First-principles data

PBE gives Sc2Ti3B4N3 [P-3m1] a K_0 of 238 GPa. r2SCAN gives hexagonal osmium monoboride a K_0 of 374 GPa. Experimentally, it has a bulk modulus of 431 GPa (powder).